Simulation summary

DFT (PBEsol) gives Ba2CaAu in Pmmn (-2.4% biaxial strain in the (100) plane) an average volume per atom of 40.5 Å³ per atom.
Experimentally, unstrained Cs2PtI6 (Fm-3m) has a volume of 40.73 Å³/atom (diffraction). DFT (r2SCAN) gives cubic cesium platinum iodide in Fm$\bar{3}$m (+1.5% biaxial strain in the (111) plane) an average volume per atom of 44.0 Å³ per atom.
DFT (r2SCAN) predicts that Rb3TcO4 in I-42m (-2% uniaxial strain along [100]) has an average volume per atom of 21.0 Å³ per atom.
DFT (PBEsol) predicts that Fe3N2 in I4/mmm (spins alternating (110) planes) has an average volume per atom of 8.8 Å³ per atom.
MACE-MPA-0 (machine-learned potential) gives tetragonal U$_2$W in I4/mmm an average volume per atom of 19.4 Å³ per atom.
DFT (PBEsol) gives tetragonal Ti$_2$Ru$_2$CoCuAl$_2$ in P$\bar{4}$m2 an average volume per atom of 13.2 Å³ per atom.
DFT (PBEsol) predicts that tetragonal SrMg$_2$PbGe in I4mm has an average volume per atom of 26.0 Å³ per atom.
PET-OMat-S (machine-learned potential) gives tetragonal TiFe$_2$CoNi in P4mm an average volume per atom of 12.4 Å³ per atom.
SCAN gives tetragonal HfV$_2$In in P4/mmm (remark: not the ground state; doubtful) an average volume per atom of 16.9 Å³ per atom.
DFT (PBEsol) gives rhombohedral LaSn$_2$BiO$_6$ in R$\bar{3}$ an average volume per atom of 16.4 Å³ per atom.
DFT (PBEsol) gives Sc3CoCu2 in P4/mmm an average volume per atom of 15.9 Å³ per atom.
hybrid DFT (HSE06) predicts that orthorhombic HgAg$_4$ in Immm has an average volume per atom of 18.5 Å³ per atom.
rev-vdW-DF2 predicts that monoclinic CuInBr$_4$ in C2/m (+1.2% biaxial strain in the (100) plane) has an average volume per atom of 27.4 Å³ per atom.
As measured, Li3NbO4 (C2/m) has a volume of 9.48 Å³/atom (300 K, diffraction). DFT (PBEsol) gives monoclinic lithium orthoniobate in P2/c an average volume per atom of 9.2 Å³ per atom.
SevenNet-l3i5 (machine-learned potential) predicts that Sr2Ni2As2N in C2/m (+1% uniaxial strain along [001]) has an average volume per atom of 20.0 Å³ per atom.
DFT (PBEsol) gives cubic PtCuGaIn in F$\bar{4}$3m an average volume per atom of 15.6 Å³ per atom.
DFT (r2SCAN) predicts that monoclinic ordered KFeAl$_{0.5}$Ga$_{0.5}$H$_6$ in C2 (+3% biaxial strain in the (001) plane) has an average volume per atom of 10.8 Å³ per atom.
r²SCAN+rVV10 gives orthorhombic Sc$_2$CoRh$_3$Sn$_2$ in Fmmm an average volume per atom of 15.9 Å³ per atom.
DFT (r2SCAN) predicts that Ba2HfS4 in Pbam has an average volume per atom of 27.6 Å³ per atom.
PET-OMat-S (machine-learned potential) gives orthorhombic FePt$_2$Ni in Pmmm an average volume per atom of 13.2 Å³ per atom.
DFT (r2SCAN) predicts that tetragonal Ba$_2$CoKN in P4/mmm has an average volume per atom of 26.6 Å³ per atom.
PET-MAD-S 1.6+D3(BJ) (machine-learned potential) gives orthorhombic boron monosulfide in Fmm2 an average volume per atom of 13.7 Å³ per atom.
DFT (r2SCAN) predicts that monoclinic ordered Rb$_{0.5}$Li$_{0.5}$HBrCl in C2 (-1.2% uniaxial strain along [010]) has an average volume per atom of 25.3 Å³ per atom.
PET-OMat-S (machine-learned potential) gives tetragonal Co$_2$PtTiSi$_2$ in P$\bar{4}$m2 an average volume per atom of 14.6 Å³ per atom.
DFT (r2SCAN) gives rhombohedral ScRh$_4$Ga$_3$ in R$\bar{3}$m an average volume per atom of 14.1 Å³ per atom.
DFT (r2SCAN) predicts that hexagonal ordered Zr$_{0.75}$Ti$_{0.25}$Sb in P$\bar{6}$m2 (P-6m2 order with 0% unlike pairs) has an average volume per atom of 24.2 Å³ per atom.
r²SCAN+rVV10 predicts that hexagonal Re$_2$MoTe$_6$ in P$\bar{6}$m2 has an average volume per atom of 27.3 Å³ per atom.
MACE-MPA-0 (machine-learned potential) gives hexagonal Ni$_3$Au in P6$_3$/mmc an average volume per atom of 12.7 Å³ per atom.
PET-OMat-S (machine-learned potential) gives tetragonal manganese(II) nitride in I4/mmm (+2% biaxial strain in the (001) plane) (remark: not the ground state) an average volume per atom of 10.0 Å³ per atom.
DFT (r2SCAN) gives monoclinic Li$_3$MgPd$_4$Zn$_4$ in Cm an average volume per atom of 14.0 Å³ per atom.
MACE-MPA-0 (machine-learned potential) predicts that trigonal Fe$_2$Co$_3$Sn in P$\bar{3}$m1 has an average volume per atom of 12.7 Å³ per atom.
MACE-MPA-0 (machine-learned potential) gives orthorhombic ScZr$_2$Au$_3$Al$_3$ in Amm2 (-1% biaxial strain in the (001) plane) an average volume per atom of 18.6 Å³ per atom.